Computed values

r2SCAN gives La2Ir3AgAs4 (P-4m2) a bulk modulus of 140 GPa. r2SCAN gives BaCu4S3 (Pnma) a bulk modulus of 49.8 GPa. r2SCAN+U predicts that the nickel vanadium oxide NiVO₄ (No. 12) has a bulk modulus of 117 GPa. r2SCAN predicts that ScPO₄ (scandium(III) phosphate) (No. 181) has a bulk modulus of 95.1 GPa. r2SCAN gives the lutetium copper tungsten oxide LuCuW₂O₈ (No. 13) a bulk modulus of 113 GPa. r2SCAN+rVV10 predicts that the strontium indium arsenide SrIn₂As₂ (No. 194) has a bulk modulus of 52.5 GPa. r2SCAN+rVV10 predicts that the potassium zirconium telluride K₂ZrTe₃ (No. 14) has a bulk modulus of 16.1 GPa. r2SCAN gives the silver titanium tin sulfide AgTiSnS₄ (No. 74) a bulk modulus of 72.8 GPa. r2SCAN gives BiRhSbO₆ (No. 163) a bulk modulus of 118 GPa. r2SCAN predicts that the silver platinum fluoride Ag₃PtF₈ (No. 21) has a bulk modulus of 19.5 GPa. r2SCAN predicts that the barium thulium zinc oxide BaTm₂ZnO₅ (No. 62) has a bulk modulus of 147 GPa. r2SCAN gives the zirconium indium carbide Zr₆InC (No. 148) a bulk modulus of 106 GPa. r2SCAN predicts that Y₂Cu₂Zn intermetallic (No. 71) has a bulk modulus of 77.9 GPa. r2SCAN gives millerite (NiS) (R3m) a bulk modulus of 73.7 GPa. Measurements on it find a bulk modulus of 111 GPa (single crystal, single-crystal X-ray diffraction to 34.7 GPa). r2SCAN gives YbCuAs2 (P4/nmm) a bulk modulus of 78.3 GPa. r2SCAN predicts that Dy6Cu16Al7 (Fm-3m) has a bulk modulus of 105 GPa.